## ThOS (thorium oxysulfide) (P4/nmm, tetragonal), (100) surface, film thickness 5.9 Å
GGA-PBEsol results
E_surf: 1.24 J m⁻²

## ZnSnN2 (P-6m2), (11-20) surface, 3.6 Å film
DFT-LDA results
workfunction: 4.74 eV
experiment: ZnSnN2 (Pna21): work function 4.04 eV (film, (001) face, UPS)

## LiCa₂Mg₂B₃N₆ (Fmmm, orthorhombic)
GGA-PBEsol results
directional harmonic mean hole mass ⟨1/m_h*⟩⁻¹: 0.786 m₀
Voigt–Reuss–Hill shear modulus: 41.48 GPa
E_Hill: 109.2 GPa
ω_max(Γ) of the simulation cell: 1794 cm^-1
VRH Poisson's ratio: 0.316
polycrystalline longitudinal sound velocity: 7.592 km/s

## ZrSnS₂Se₂ (Pm, monoclinic), neutral v_S (next to 1 Sn and 2 Zr), simulation box of 24 atoms
PBE+D3(BJ) results
remark: doubtful
density of states within about 0.4 eV of the Fermi energy: 0.188 states/eV per atom

## Zn₂SSe (R3m, rhombohedral), (112̄0) surface, film thickness 7.8 Å
GGA-PBE results
E_vac − E_VBM: 5.84 eV

## Nb₄C₅ (I4/m, tetragonal)
PET-OMAD-S (machine-learned potential) results
atomic volume: 11.8 Å³/atom

## orthorhombic-II zirconium dioxide
r²SCAN results
remark: doubtful: it includes the strain energy of another functional's geometry
ΔH_f: -3.71 eV per atom
experiment: ZrO2 (α, P21/c): formation enthalpy -1094 kJ/mol, or -3.7799 eV/atom (298 K)

## InGaAsSb (P3m1, trigonal), (112̄0) surface, film thickness 8.5 Å
GGA-PBEsol results
E_vac − E_VBM: 4.80 eV

## Al, (0001) film, about 12 Å thick, with Ni for the outermost Al
GGA-PBEsol results
density of states within about 0.2 eV of the Fermi energy: 0.612 states/eV per atom

## ScGaN₂ (P3m1, trigonal), (112̄0) surface, film thickness 5.1 Å
GGA-PBEsol results
theoretical direct band gap: 1.567 eV

## TiMoN₂ (P6̄m2, hexagonal), (112̄0) surface, film thickness 4.3 Å
GGA-PBEsol results
workfunction: 3.98 eV

## SiSn (F-43m)
GGA-PBE results
atomic volume: 28.3 Å³/atom

## NbWSe2Te2 (P-6m2)
r²SCAN+rVV10 results
remark: doubtful
density of states within about 0.4 eV of the Fermi energy: 0.473 states/eV per atom

## Al₂InGaO₆ (R3, rhombohedral)
LAK results
theoretical band-gap energy: 3.83 eV

## Ga₂AlP₂Sb (P3m1, trigonal), (112̄0) surface, film thickness 4.0 Å
PBE+D3 results
remark: doubtful: it includes the strain energy of another functional's geometry
E_surf: 0.65 J m⁻²

## Ba2OS (P3m1), (11-20) surface, 6.9 Å film
GGA-PBE results
E_surf: 0.22 J m⁻²

## GeSiO₄ (P2₁, monoclinic)
RPBE+D3 results
remark: doubtful: it includes the strain energy of another functional's geometry
ΔH_f: -2.02 eV per atom

## monoclinic Cr₃Se₄ (C2/m, monoclinic), (110) surface, film thickness 3.5 Å
RPBE results
density of states within about 0.2 eV of the Fermi energy: 0.490 states/eV per atom
degree of spin polarisation around E_F: 100 %
maximum local spin moment: 3.807 Bohr magnetons

## BiSbSeTe₂ (R3m, rhombohedral), isolated sheet, thickness 1 layer
optB88-vdW results
ΔH_f: -0.17 eV per atom

## InGaS₂ (R3m, rhombohedral), isolated sheet, 2L
DFT-LDA results
remark: doubtful
E_vac − E_VBM: 5.66 eV

## CuGaSSe (Cc), (010) surface, 3.8 Å film
GGA-PBE results
E_vac − E_VBM: 5.64 eV

## alumotantite (aluminium tantalate), (010) surface, film thickness 5.6 Å
GGA-PBEsol results
electron affinity (EA): 3.10 eV

## WVO₄ (Cmmm, orthorhombic), (010) surface, film thickness 13.7 Å
GGA-PBE results
E_surf: 0.70 J m⁻²

## WGeSi (I4mm), (100) surface, 8.1 Å film
GGA-PBEsol results
workfunction: 4.93 eV

## TaAsCl (R3m, rhombohedral), isolated sheet, 3L
rev-vdW-DF2 results
remark: doubtful
workfunction: 5.06 eV

## SnGe₅S₃Se₃, isolated sheet
GGA-PBEsol results
remark: doubtful
E_vac − E_VBM: 4.48 eV

## WTe₂ (tungsten telluride) (Pmn2₁, orthorhombic)
r²SCAN+rVV10 results
density of states within about 0.4 eV of the Fermi energy: 0.218 states/eV per atom

## CuPt-type InGaP₂
HSE06@PBE results
theoretical direct band gap: 1.398 eV
experiment: band gap 1.8 eV (CuPt-ordered, 298 K, approximate, spontaneously ordered sample)

## Ta₂S₅ (Pmmn, orthorhombic), (010) surface, film thickness 15.0 Å
GGA-PBEsol results
E_surf: 0.58 J m⁻²

## Si5C3 (Cm), (010) surface, 4.8 Å film
vdW-DF-C09 results
remark: doubtful: it includes the strain energy of another functional's geometry
E_surf: 1.56 J m⁻²

## A15 Mo3Al (Pm-3n), neutral Al-on-Mo antisite, 32-atom cell, Mo-rich
DFT-LDA results
remark: doubtful: it includes the strain energy of another functional's geometry
formation enthalpy: 1.97 eV

## W₃Mo₂ (C2/m, monoclinic), (100) surface, film thickness 6.5 Å
GGA-PBE results
workfunction: 4.35 eV